rVV10 gives FeSbS2Se2 (P-6m2, No. 187) (remark: not the ground state) a density of states N(E) averaged over approximately EF ± 0.2 eV of 0.565 states/eV per atom, a spin polarization near EF of -30.73 % and a maximum site-projected spin moment of 1.977 μB.
PBE+U gives RbCrSe2O6 (P63mc, No. 186) a heat of formation of -1.7 eV/atom.
PBEsol predicts that Ca (P63/mmc) (remark: without LO-TO splitting) has an ω_max(Γ) of 155 1/cm.
In the lab, unstrained Mg3As2 (Pn-3m) shows a volume of 22.70 Å³/atom (diffraction). LDA predicts that Mg3As2 (Pn-3m, No. 224) (ε_biax = +0.8% in the (001) plane) has a volume of 23 Å3/atom.
optB88-vdW predicts that In8Te3Se3S2 (P3m1, No. 156) (ε_[1-100] = -2.4%, uniaxial) has a volume of 32 Å3/atom.
LDA gives HfSn3S8 (C2/m, No. 12) (ε_biax = +1.5% in the (100) plane) a calculated E_gap of 0.2 eV.
r2SCAN gives elpasolite Cs2LiLaCl6 (Fm-3m, No. 225) (strained +2.25% in shear between [001] and [110]) (remark: without LO-TO splitting) an ω_max(Γ) of 275 1/cm.
rSCAN gives LiGaF4 (P-43m, No. 215) a heat of formation of -2.9 eV/atom.